r2SCAN meta-GGA predicts that the Gd-Co-Al compound GdCoAl4 [Cmcm, #63] (remark: doubtful: it includes the strain energy of another functional's geometry) has a formation energy per atom of -0.5 eV per atom. MACE-MPA-0 (machine-learned potential) gives RhCo3Ag3Cu [P-4m2] a formation energy per atom of 0.3 eV per atom. HSE06 hybrid DFT predicts that CdGa4As4Se [Cm, #8] has a formation energy per atom of -0.5 eV per atom. r2SCAN meta-GGA predicts that SnSe [Pm-3m] has a formation energy per atom of -0.1 eV per atom. Experiment gives SnSe (Pnma) a formation enthalpy of -83.27 kJ/mol (298 K, Knudsen effusion mass spectrometry). HSE06 hybrid DFT gives Mn2Hf2CSi2 [I4/mmm] (remark: doubtful) a formation energy per atom of -0.4 eV per atom. vdW-DF predicts that the Mo-Pt compound MoPt3 [Pmmn, #59] has a formation energy per atom of -0.3 eV per atom. MS0 gives Pb4Sn3Se7 (lead tin selenide) [R3m, #160] (remark: doubtful: it includes the strain energy of another functional's geometry) a formation energy per atom of -0.4 eV per atom. GGA-PBEsol predicts that the Ir-Ni-Sn compound IrNi2Sn [P4/mmm, #123] has a formation energy per atom of -0.1 eV per atom. rev-vdW-DF2 gives CuV2Se6 (copper vanadium selenide) [C2/m, #12] a formation energy per atom of -0.5 eV per atom. rSCAN gives Mg2BeCd3Se6 [P3m1] (remark: doubtful: it includes the strain energy of another functional's geometry) a formation energy per atom of -1.0 eV per atom. GGA-PBE predicts that Na3FeAs2 (sodium iron arsenide) [Ibam, #72] has a formation energy per atom of -0.3 eV per atom. MACE-MPA-0 (machine-learned potential) gives Sc2TaNbO8 (scandium tantalum niobium oxide) [Pnc2, #30] a formation energy per atom of -3.2 eV per atom.